SnH4 in I-43m, No. 217 by r²SCAN+D3(BJ) (remark: doubtful: two programs disagree under rev-vdW-DF2) → volume 16.1 Å³ per atom
SnCr7 in Pm-3, No. 200 by r²SCAN+rVV10 → volume 12.5 Å³ per atom
Ag2CuAsS4 in Aem2 by MACE-MPA-0 (machine-learned potential) → volume 21.4 Å³ per atom
MgHg2ZnTe4 in P-4m2 by CHGNet 0.3.0 (machine-learned potential) → volume 34.2 Å³ per atom
HgZn3S3Te in R3m, -1.6% biaxial strain in the (0001) plane by r2SCAN meta-GGA → volume 22.5 Å³ per atom
TeAsI in P3m1, No. 156 by r²SCAN+D3(BJ) → volume 31.9 Å³ per atom
PtFeHf2Sb2 in I-42d, No. 122, -1.2% biaxial strain in the (001) plane by GGA-PBEsol → volume 19.3 Å³ per atom
CoTiSi in Pnma, No. 62, -0.8% biaxial strain in the (001) plane by SevenNet-l3i5 (machine-learned potential) → volume 12.9 Å³ per atom
BaTiSe3 in P63/mmc, -2% uniaxial strain along [0001] by rMS-RPBEl → volume 26.7 Å³ per atom
CdCuPdLa in R3m, No. 160 by r2SCAN meta-GGA → volume 21.6 Å³ per atom
BiPbAu6 in Pmm2, No. 25 by HSE06 hybrid DFT → volume 20.9 Å³ per atom
PtV3Nb2 in Cmmm, No. 65 by r2SCAN meta-GGA → volume 15.1 Å³ per atom
Cd3SnSe4 in I4/mmm, No. 139, -1% biaxial strain in the (001) plane by GGA-PBEsol → volume 22.9 Å³ per atom
C4H4As8 in P2_1/c, No. 14 by r2SCAN meta-GGA → volume 19.1 Å³ per atom
Al2Ga3N4Sb in Cm, No. 8 by GGA-PBEsol → volume 13.3 Å³ per atom
BiSn3Cu4Ba2 in P-4m2, No. 115, -1% biaxial strain in the (100) plane by r2SCAN meta-GGA → volume 23.8 Å³ per atom
Ni2Co2GeSi in P4/mmm, No. 123 by MACE-MPA-0 (machine-learned potential) → volume 12.9 Å³ per atom
PtNi2Co2Fe in Cm, No. 8 by r2SCAN meta-GGA → volume 11.8 Å³ per atom
TiCrMn2S6 in R3, No. 146 by SevenNet-0 (machine-learned potential) (remark: not the ground state) → volume 15.3 Å³ per atom
AuIr5 in Cmmm, No. 65, +2% biaxial strain in the (100) plane by CHGNet 0.3.0 (machine-learned potential) → volume 15.3 Å³ per atom
AgAu2Pb in Cmc21, -2.25% biaxial strain in the (100) plane by GGA-PBEsol → volume 20.2 Å³ per atom
ZnCo2Mn in R-3m, No. 166 by GGA-PBEsol (remark: not the ground state; doubtful) → volume 11.1 Å³ per atom
CoPd2Ni in I4/mmm, No. 139 by DFT-LDA → volume 12.3 Å³ per atom
Cu2MnSnS4 in Fmm2 by GGA-PBEsol → volume 19.6 Å³ per atom
Zn4MgS4Te in I-4m2, No. 119 by r2SCAN meta-GGA → volume 21.8 Å³ per atom
GaCdAgTe2Se in Cc, No. 9, -3% biaxial strain in the (100) plane by r2SCAN meta-GGA → volume 29.1 Å³ per atom
LaKI4 in P4/mmm, No. 123 by PET-MAD-S 1.6 (machine-learned potential) → volume 43.2 Å³ per atom
AlPt4Nb2Ti in R-3m, No. 166 by r2SCAN meta-GGA → volume 16.0 Å³ per atom
alpha-WCl6 by HSE06+D3 → volume 28.3 Å³ per atom [experiment: volume = 25.50 Å³/atom (diffraction)]
TiCr2TaC2 in P63/mmc by GGA-PBEsol → volume 11.1 Å³ per atom
NaLiZnS2 in P3m1 by BLYP+D3 → volume 18.2 Å³ per atom
Cu2MgI4 in I-42m, No. 121 by GFN1-xTB (tight binding) → volume 33.0 Å³ per atom